Computed values

HSE06@PBE predicts that InGaAl4N6 (P3m1) has a computed smallest direct gap of 2.613 eV.

MACE-MPA-0 (machine-learned potential) predicts that Fe7Ni (Im-3m) (uniaxially strained by +3% along [110]) has a ΔE vs. the undeformed cell of 7.848 meV atom⁻¹ and a longitudinal stress in uniaxial tension (+) or compression (−) of 7.156 GPa.

r²SCAN predicts that BaCoAlF7 (C2/c) has a highest spin magnetic moment among all atomic sites of 2.750 μB.

PBEsol predicts that LaMnSi2 (Cmcm) (-1% biaxial strain in the (010) plane) has a magnetization M of 0.46 Bohr magnetons per atom. Experiment gives unstrained LaMnSi2 (Cmcm) a saturation moment per atom of 0.45 μB (powder, 4.2 K, magnetisation extrapolated to infinite field).